Computed values

Compound  Space group  Functional  Atomic volume [Å^3/atom]  lab value
Au1 Ba2 O6 Sc1  R-3m  r2SCAN  14  -
Al2 Cu1 Y3  P4/mmm  r2SCAN  23  -
C14H12CdN6O6  P21/c  r²SCAN+rVV10  9  -
Ba3Al2UO8  P-3m1  r²SCAN+U  16  -
Au1 Ga1 Ni4  C2/m  r2SCAN  12  -
Co19 Ge12  P1  r2SCAN  12  -
Cu1 Gd2 In3 Pt2 Y1  Amm2  r2SCAN  22  -
Ce1 Cs4 F7  C2/m  r²SCAN+U  27  -
F1 Ga1 I1  P-1  r²SCAN+rVV10  28  -
Na2MoCl6  R-3  r²SCAN+U+rVV10  24  -
CsCdInBr4  P21/m  r²SCAN+rVV10  36  -
N6 Nb1 Np3 U2  C2/m  r2SCAN  14  -
Cl4 V1 Zn1  P2/m  r²SCAN+U+rVV10  21  -
Fe1 Pd4 Ti1  Cmmm  r2SCAN  15  -
Mg1 Rh2  Cm  r2SCAN  14  -
Pt8 Si1 Ti2  Immm  r2SCAN  15  -
Co1 Pd2 Rb2 S4  Fmmm  r²SCAN+rVV10  24  -
Ag1 Pt1  Pmmn  r2SCAN  16  -
TiTa3Mn8  P3m1  r2SCAN  14  -
Mn2 Rh3 Sb1  P-3m1  r2SCAN  15  -
olivine-type LiScSiO4  -  r2SCAN  11  volume = 10.70 Å³/atom (diffraction)
half-Heusler TaFeSb  F-43m  r2SCAN  17  -
B2 Fe7 La3  R-3m  r2SCAN  15  -
Au1 Sb1 Se1  Pmn21  r²SCAN+rVV10  26  -
Al2 Cu2 Hf1 Pd2 Zr1  P-4m2  r2SCAN  16  -
B1 Sc6 Sn2  Fm-3m  r2SCAN  21  -
Ga1 Sb3 Sr3  Cmce  r²SCAN+rVV10  34  Ga1 Sb3 Sr3 (P21/c): volume = 33.64 Å³/atom (diffraction)
Ca2 Ga3 Rh2  C2/m  r2SCAN  19  -
Cl4 Cr1 Tl2  I4/mmm  r²SCAN+U+rVV10  27  -
C16H20CoO10  P-1  r²SCAN+rVV10  8  volume = 9.00 Å³/atom (293 K, diffraction)
K3 O9 Pu2 Y1  P-3m1  r2SCAN  15  -
Co13 Ni3  Amm2  r2SCAN  11  -